First-principles data

DFT-PBE gives gamma′-Co3Nb a cell volume per atom of 12.0 A^3/atom. DFT-PBE predicts that MgZn2O3 [P3m1] (+1.5% biaxial strain in the (0001) plane, other dimensions held) has an energy relative to the unstrained structure of 4.755 meV atom⁻¹ and a mean in-plane stress σ∥ (positive = tensile) of 4.200 GPa. vdW-DF-cx predicts that lanthanum gallate (LaGaO3) [No. 74] has a cell volume per atom of 11.9 A^3/atom. In experiments on LaGaO3 (Pnma), the volume is 11.74 Å³/atom (diffraction). rev-vdW-DF2 gives WNbSe4 [No. 187] a density of electronic states g(E) within roughly 0.2 eV on either side of the Fermi level of 0.466 states/eV per atom. DFT-PBEsol gives AlInCu2O4 [No. 12] (-0.5% biaxial strain parallel to (010)) a longest O bond length in the first coordination shell of 2.174 angstrom and an ε⊥ (normal to the (010) plane) of 0.445 %. PBE+D3(BJ) gives Zn3Bi2S2Cl8 [C2/m] (-1.5% biaxial strain in the (001) plane, other dimensions held) an energy relative to the unstrained structure of 4.233 meV atom⁻¹ and a mean in-plane stress σ∥ (positive = tensile) of -1.452 GPa. DFT-r2SCAN gives ZnCd2MgO4 [No. 160] a ΔHf of -1.68 eV per atom. DFT-r2SCAN predicts that SnSiO4 [No. 65] (uniaxial [100] strain of -0.8%) has an energy relative to the unstrained structure of 0.958 meV atom⁻¹ and a uniaxial stress σ (positive in tension) of -3.567 GPa. DFT-PBE predicts that Sn2Cs2Cl3Br3 [No. 115] has an electron band mass of 0.17 mₑ. revPBE gives V2TaMoP4 [P-6m2] (-2% biaxial strain in the (0001) plane) a density of electronic states g(E) within roughly 0.4 eV on either side of the Fermi level of 0.388 states/eV per atom. PBE+D3(BJ) gives trigonal Se [P3221] (-1% biaxial strain in the (11-20) plane) (remark: doubtful) a static εr of 26.3. Measurements on unstrained Se (hexagonal, P3121) find a static permittivity of 8.5 (300 K). SevenNet-l3i5+D3(BJ) (machine-learned potential) predicts that HfS2 [P63mc] has a Voigt–Reuss–Hill shear modulus of 25.42 GPa, an E_Hill of 63.36 GPa, an E − E_1T of 3.05 meV atom⁻¹ and a polycrystalline Poisson's ratio ν (Hill average) of 0.246. DFT-PBE predicts that InGaAl2O6 [R3] (+4.5% uniaxial strain along [1-100], other dimensions held) has a calculated minimum direct band gap of 2.651 eV. DFT-PBEsol gives silicon dioxide (SiO2) [No. 15] (-1.6% biaxial strain parallel to (010)) (remark: doubtful) a directional harmonic mean hole mass ⟨1/mh*⟩⁻¹ of 2.891 mₑ. DFT (LDA) predicts that MgNiCr4O8 [F-43m] (+3.6% biaxial strain in the (111) plane, other dimensions held) (remark: doubtful) has a density of electronic states g(E) within roughly 0.4 eV on either side of the Fermi level of 0.617 states/eV per atom and a spin polarization near EF of 12.60 %. PET-MAD-S 1.6 (machine-learned potential) gives Pb4SSe3 [No. 47] a lowest optical phonon frequency at Γ (imaginary shown as negative) of -45.74 1/cm. GFN1-xTB (tight binding) gives a 2D sheet of TiZrS2Se2 (uniaxial ΔL/L0 = +0.5% along the in-plane direction orthogonal to a shortest lattice vector) an energy relative to the unstrained structure of 0.133 meV atom⁻¹ and a 2D uniaxial stress σ (positive in tension) of 0.223 N/m. LAK predicts that Au2ZrLi [No. 225] (pressure: 2 GPa) has a cell volume per atom of 18.4 A^3/atom. HSEsol gives CrTi2Cs3F12 [No. 38] a largest atomic spin magnetic moment of 2.508 μ_B. HSE06@PBE gives Al4TeSe2S [No. 156] a calculated minimum direct band gap of 2.052 eV. DFT (LDA) predicts that lithium hafnate (Li2HfO3) [No. 12] has an electron band mass of 0.84 mₑ. MACE-MPA-0 (machine-learned potential) predicts that Li2TaNbO6 [R-3] (+2.4% biaxial strain in the (0001) plane) has an energy relative to the unstrained structure of 9.384 meV atom⁻¹ and a mean in-plane stress σ∥ (positive = tensile) of 5.465 GPa. DFT (LDA) gives NbTaP2 [No. 44] a cell volume per atom of 15.3 A^3/atom. r²SCAN+rVV10 gives AlNi6Ru [No. 123] (remark: doubtful: it includes the strain energy of another functional's geometry) a ΔHf of -0.15 eV per atom. revPBE gives B2 AlIr [No. 221] a polycrystalline Poisson's ratio ν (Hill average) of 0.324, a longitudinal sound speed in the polycrystalline material of 5.145 km s⁻¹, a vt (polycrystal) of 2.625 km s⁻¹ and a ΘD (elastic) of 364.6 K. DFT (LDA) predicts that Ga4As3Bi [No. 25] (pressure: 6 GPa) has a density of electronic states g(E) within roughly 0.2 eV on either side of the Fermi level of 0.013 states/eV per atom. DFT-PBEsol gives Al6NbTa [No. 65] a lowest optical phonon frequency at Γ (imaginary shown as negative) of 145.6 1/cm. DFT-HSE06 predicts that Zr2SrBaO6 [No. 38] (ε = +2.4% along [001], all other strain components zero) has a calculated E_gap of 4.78 eV. DFT-PBE predicts that PtCoTe2 [R-3m] (remark: doubtful) has a c-axis Drude plasma frequency of 2.346 eV and a product of resistivity and electron mean free path along the c direction of 26.02 10⁻¹⁶ Ω m². GLLB-SC predicts that ZrHfSi2O8 [No. 119] (pressure: 5 GPa) has a calculated minimum direct band gap of 8.814 eV. MACE-MPA-0 (machine-learned potential) gives SnNiCu2 [No. 6] (uniaxial [100] strain of +0.5%) an energy relative to the unstrained structure of 0.120 meV atom⁻¹ and a uniaxial stress σ (positive in tension) of 0.554 GPa. SevenNet-0 (machine-learned potential) gives Sr2RhO4 [I4/mmm] a cell volume per atom of 14.2 A^3/atom.